DFT results

BaMnOsO6 (P312), -4.5% biaxial strain in the (0001) plane by HSEsol -> largest atomic spin magnetic moment 2.817 μ_B
HgMn<sub>6</sub>Se<sub>7</sub> (I-4m2, no. 119) by MS1 -> largest atomic spin magnetic moment 4.514 μ_B
SrOsFeSe6 (P-31m) by HSE06 hybrid DFT (remark: not the ground state; doubtful: the cells may differ in a second way, such as a distortion that only some of them made, so their differences needn't come from the stated change) -> largest atomic spin magnetic moment 2.967 μ_B
Ba<sub>2</sub>IrO<sub>6</sub>Sc (P4/mmm, no. 123), P4/mmm configuration, 67% heteroatomic pairs by HSE06 hybrid DFT -> largest atomic spin magnetic moment 1.149 μ_B
FeIr<sub>2</sub> (C2/m, no. 12), all spins aligned parallel by DFT-LDA -> largest atomic spin magnetic moment 1.124 μ_B
Co<sub>2</sub>F<sub>6</sub>Pb (P-31m, no. 162) by r²SCAN+rVV10 -> largest atomic spin magnetic moment 2.758 μ_B
NpPd<sub>2</sub>Si<sub>2</sub> (I4/mmm, no. 139), (110) in-plane biaxial strain of +1.2% by DFT (PBEsol) (remark: not the ground state; doubtful: the result may have an error that comes from the set-up or the analysis) -> largest atomic spin magnetic moment 3.410 μ_B
MnC18N5H16O4 (P-1, #2), +4.5% uniaxial strain along [001], other dimensions held by r2SCAN meta-GGA -> largest atomic spin magnetic moment 3.643 μ_B
Br<sub>6</sub>Cs<sub>2</sub>KMo (Fm-3m, no. 225) by PBEsol+SOC -> largest atomic spin magnetic moment 2.406 μ_B, largest magnitude of the atomic orbital moment μ<sub>L</sub> 0.024 μ_B
AgCr<sub>4</sub>HgSe<sub>8</sub> (F-43m, no. 216), all spins aligned parallel by HSE06 hybrid DFT -> largest atomic spin magnetic moment 2.965 μ_B
HI<sub>2</sub>Nd (R3m, no. 160) by LDA (VWN) (remark: not the ground state) -> largest atomic spin magnetic moment 3.117 μ_B
hexagonal Gd2O3 (P-3m1) by r2SCAN meta-GGA -> largest atomic spin magnetic moment 6.752 μ_B
Mn<sub>3</sub>O<sub>6</sub>W (R-3, no. 148) by DFT-LDA (remark: not the ground state) -> largest atomic spin magnetic moment 4.255 μ_B [experimental value: Mn3O6W (Ni3TeO6-type, R3): ordered moment 4.2 μB (for Mn, 5 K, neutron powder diffraction)]
VSnPtS6 (P3m1) by rev-vdW-DF2 -> largest atomic spin magnetic moment 1.191 μ_B
CoTe<sub>2</sub>Zn (P-4m2, no. 115) by rVV10 -> largest atomic spin magnetic moment 1.755 μ_B
Bi<sub>2</sub>CoFeO<sub>8</sub> (Cmmm, no. 65) by HSE06 hybrid DFT -> largest atomic spin magnetic moment 2.489 μ_B
CrNiSi (Pnma, no. 62), ↑↑↓↓ by HSE06 hybrid DFT -> largest atomic spin magnetic moment 3.057 μ_B
As<sub>4</sub>BaFe<sub>2</sub>O<sub>14</sub> (C2/c, no. 15) by r2SCAN meta-GGA (remark: not the ground state) -> largest atomic spin magnetic moment 4.188 μ_B
MnPbTeO6 (P312) by MS-B86bl (remark: not the ground state) -> largest atomic spin magnetic moment 2.735 μ_B
O<sub>4</sub>Te<sub>3</sub>U<sub>4</sub> (I4/mmm, no. 139), uniaxial strain ∥ [001]: +4.5% by PBEsol+U -> largest atomic spin magnetic moment 2.512 μ_B
Gd5Ga2P (Amm2) by PBE+U -> largest atomic spin magnetic moment 7.070 μ_B
Al<sub>4</sub>CoFeO<sub>8</sub> (F-43m, no. 216), cell parameters taken from CdCoAl<sub>4</sub>O<sub>8</sub> by HSE06 hybrid DFT -> largest atomic spin magnetic moment 3.648 μ_B
Li<sub>2</sub>MnO<sub>6</sub>Te (R3, no. 146), two-up, one-down spin sequence by PBEsol+U -> largest atomic spin magnetic moment 2.580 μ_B, ΔE vs. the calculation with initially parallel spins 9.073 meV per Mn atom
perovskite iron(II) titanate by r2SCAN meta-GGA (remark: not the ground state) -> largest atomic spin magnetic moment 3.667 μ_B [experimental value: FeTiO3 (ilmenite, R-3): ordered moment 4 μB (for Fe)]
NiO<sub>6</sub>SrTaY (F-43m, no. 216) by r2SCAN meta-GGA -> largest atomic spin magnetic moment 1.666 μ_B
monoclinic Pb2MnWO6 (C2/m) by PBEsol+SOC -> largest atomic spin magnetic moment 4.360 μ_B, largest magnitude of the atomic orbital moment μ<sub>L</sub> 0.017 μ_B
CoSc<sub>2</sub>Sn (P4/mmm, no. 123) by HISS (remark: doubtful) -> largest atomic spin magnetic moment 1.750 μ_B
rhombohedral CoLa<sub>2</sub>MnO<sub>6</sub> by r2SCAN meta-GGA -> largest atomic spin magnetic moment 2.753 μ_B
CoF<sub>2</sub>H<sub>4</sub>O<sub>2</sub> (C2/m, no. 12) by vdW-DF -> largest atomic spin magnetic moment 2.685 μ_B
GdHS (P4/nmm, no. 129), at p = 6 GPa by r2SCAN meta-GGA -> largest atomic spin magnetic moment 6.767 μ_B
CaMg<sub>2</sub>MnSe<sub>4</sub> (Fmmm, no. 69) by SCAN+rVV10 -> largest atomic spin magnetic moment 4.404 μ_B
BiMnO<sub>3</sub> (bismuth manganite) (R3, no. 146) by HSE06 hybrid DFT (remark: not the ground state) -> largest atomic spin magnetic moment 4.460 μ_B [experimental value: BiMnO3 (monoclinic perovskite, C2): ordered moment 3.2 μB (for Mn, 20 K, neutron powder diffraction)]